compound, symmetry, case, theory, remark, result, measured
β-GaSe, P63/mmc, "B substituting for Ga, 1 in 16", r²SCAN+D3(BJ)-ATM, doubtful: it includes the strain energy of another functional's geometry, energy of substitution 1.84 eV, -
tetragonal BaLa2O2 (101), I4/mmm, 4.1-Å-thick slab, PBEsol, -, D(E) averaged from about 0.2 eV below to about 0.2 eV above E_F 0.898 states/eV per atom, -
orthorhombic La2Zn4Al3Si, C222, "point defect Mg_Zn (site 2 of 3), 1 out of 12", HSE06, -, energy of substitution 0.55 eV, -
orthorhombic ScTiNi4Al2, Amm2, -, r2SCAN, -, D(E) averaged from about 0.4 eV below to about 0.4 eV above E_F 0.698 states/eV per atom, -
monoclinic KYGeS4, P21, "point defect Se_S (site 3 of 4), 1 out of 16", r²SCAN+rVV10, -, calculated largest E_g near the Fermi energy 2.711 eV; calculated energy gap between occupied and unoccupied states 2.711 eV, undoped KYGeS4 (P21): band gap = 3.15 eV
monoclinic SrYF5, C2/c, "point defect Cd_Y, 1 out of 4", HSE06, -, energy of substitution 11.37 eV, -
orthorhombic Ta6CuPd3, Amm2, -, PET-MAD-S 1.6 (machine-learned potential), -, v_t (polycrystal) 1.828 km s⁻¹; Debye temperature Θ_D from the average sound velocity 241.3 K, -
monoclinic ordered ZrSe0.5Te0.25S1.25, Cm, -, rVV10, -, average volume per atom 25.3 Å3/atom, -
orthorhombic YFBr2, Immm, -, HSEsol, -, calculated band-gap energy 4.80 eV, -
orthorhombic ordered Ga0.2Al0.8N (001), Immm, 14.4-Å-thick slab, TASK, -, calculated min. direct gap 2.209 eV, -
orthorhombic Cs2GeAs2, Ibam, "neutral point defect Va_Cs, 30-site supercell, all Δμ = 0 relative to the elemental phases", r2SCAN, -, formation energy E_f 2.13 eV, -
tetragonal Y2ZrAs3 (001), I4/mmm, 16.8-Å-thick slab, LDA, doubtful: it includes the strain energy of another functional's geometry, surface energy γ 0.92 J m-2, -
orthorhombic RuBC, Amm2, -, PBEsol, -, density ρ 7.703 g/cm³; average nearest-neighbor distance ⟨d_NN⟩ 1.741 angstrom; mean separation ⟨d⟩ between boron and its 3 closest neighbors 1.574 angstrom; mean separation ⟨d⟩ between carbon and its 3 closest neighbors 1.574 angstrom, -
monoclinic Hf2Ti3Ge4 (010), P21/c, 13.7-Å-thick slab, PBEsol, -, electron work function 3.51 eV, -
hexagonal Sc10Ga3Bi3, P-62m, "neutral point defect Bi_Ga, 32-atom simulation cell", r2SCAN, -, mean outward relaxation of the nearest neighbours around the defect 0.084 angstrom; largest displacement of a host atom 0.152 angstrom, -
Ti3AlC, Cmcm, -, r2SCAN, -, length of lattice vector a 3.111 angstrom; b lattice parameter 10.83 angstrom; lattice constant c 8.526 angstrom, -
trigonal BaMgZn2Ga2, P-3m1, -, MS-PBEl, -, calculated band-gap energy 0.00 eV, -
orthorhombic Mn2Cr6Co, Immm, -, PBEsol, -, average volume per atom 10.9 Å3/atom, -
monoclinic Sn3GeCSi7, Cm, -, MS-PBEl, -, D(E) averaged from about 0.4 eV below to about 0.4 eV above E_F 0.106 states/eV per atom, -
orthorhombic Si4CGe3, Pmm2, -, TM, -, D(E) averaged from about 0.4 eV below to about 0.4 eV above E_F 0.089 states/eV per atom, -
orthorhombic Zr5Al2Sn, Fmmm, "point defect Sc_Zr (14-fold site), 1 out of 20", r2SCAN, -, D(E) averaged from about 0.4 eV below to about 0.4 eV above E_F 1.094 states/eV per atom, -
MoFe3Ir12, P4/mmm, -, TM, not the ground state; doubtful: it includes the strain energy of another functional's geometry, heat of formation -0.09 eV per atom, -
hexagonal Hf3Zr3GaBi2, P-62m, "neutral point defect Va_Zr, 27-site supercell, all Δμ = 0 relative to the elemental phases", r2SCAN, -, formation energy E_f 2.58 eV, -
TaPtCuZn, F-43m, "(110) surface, 13.0 Å film", HSE06, -, calculated band-gap energy 0.00 eV, -
rhombohedral La3MoO6, R-3, "neutral point defect H_i, 40-atom simulation cell", mBEEF, not the ground state, net magnetic moment of the simulation cell (spin only) 11 μ_B; largest local magnetic moment (spin contribution) 2.504 μ_B, -
hexagonal TiPdGe, P-62m, "point defect Cd_Ge (next to 6 Pd and 3 Ti), 1 out of 9", r2SCAN, "doubtful: the average over energy may be far from the value at the Fermi level itself, and can even change the other way", D(E) averaged from about 0.4 eV below to about 0.4 eV above E_F 0.634 states/eV per atom, -
orthorhombic ScMnAlS4, Imma, "neutral point defect Sc_Mn, 28-atom simulation cell", LDA, "doubtful: the moment doesn't fit the electron count, so bands are partly filled on this k-mesh", calculated energy gap between occupied and unoccupied states 0.000 eV, -
rhombohedral Bi3S4, R-3m, -, MACE-MPA-0 (machine-learned potential), doubtful: it includes the strain energy of another functional's geometry, heat of formation -0.28 eV per atom, -
triclinic Lu4Sc2IrO12, P1, -, HSE06, -, heat of formation -3.05 eV per atom, -
monoclinic HfTa5C6, C2/m, "point defect Mn_Ta (site 3 of 3), 1 out of 15", r2SCAN, doubtful, energy of substitution 2.24 eV, -
tetragonal CuIn4 (001), P4/nbm, 17.3-Å-thick slab, PBEsol, -, surface energy γ 0.52 J m-2, -
MnNi5, P-62m, "(10-10) surface, 7.4 Å film", HSE06, doubtful, electron work function 4.18 eV, -